- Ni3Fe (space group R-3m): CHGNet 0.3.0 (machine-learned potential) cell volume per atom 10.8 Å3/atom [experimental value: Ni3Fe (Pm-3m): volume 11.14 Å³/atom (diffraction)]
- Al (space group R-3m): r2SCAN meta-GGA cell volume per atom 23.3 Å3/atom [experimental value: Al (Fm-3m): volume 16.41 Å³/atom (diffraction)]
- CdZnSeTe (space group P3m1), uniaxial strain ∥ [11-20]: +0.8%: PET-OMAD-S (machine-learned potential) cell volume per atom 28.2 Å3/atom
- Ti3VC2N2 (space group Cm), ε_biax = -3.6% in the (001) plane: PW91 cell volume per atom 9.2 Å3/atom
- Ni3Zn3GaSb (space group Amm2), at 12 GPa: DFT (PBEsol) cell volume per atom 12.4 Å3/atom
- NbW3S8 (space group P-6m2): PBE+D3(BJ) cell volume per atom 17.7 Å3/atom
- In2GaAlN4 (space group Cm): GFN1-xTB (tight binding) cell volume per atom 14.8 Å3/atom
- IrCu7 (space group P4/mmm), +0.75% uniaxial strain along [110]: DFT (PBEsol) cell volume per atom 11.9 Å3/atom
- IrS2 (space group P42/mnm): DFT (PBE) cell volume per atom 17.9 Å3/atom [experimental value: IrS2 (Pnma): volume 16.54 Å³/atom (diffraction)]
- ZrTi3O8 (space group P-4m2), ε_biax = -1.2% in the (110) plane: DFT (PBE) cell volume per atom 12.3 Å3/atom
- BaPbTi2O6 (space group Fm-3m): DFT (PBE) cell volume per atom 12.8 Å3/atom
- SC16 AlAs: GFN1-xTB (tight binding) cell volume per atom 19.4 Å3/atom [experimental value: AlAs (F-43m): volume 22.67 Å³/atom (diffraction)]
- Hg6SeTe5 (space group P3m1): DFT (PBEsol) (remark: doubtful) cell volume per atom 33.6 Å3/atom
- InGaN2 (space group P3m1), ε_biax = +1.5% in the (0001) plane: MACE-MPA-0 (machine-learned potential) cell volume per atom 14.2 Å3/atom
- SnSSe (space group P6_3mc): PBE+D3(BJ) cell volume per atom 22.9 Å3/atom
- PtCo2NiB4 (space group Pm), -0.5% biaxial strain in the (100) plane: r2SCAN meta-GGA cell volume per atom 8.5 Å3/atom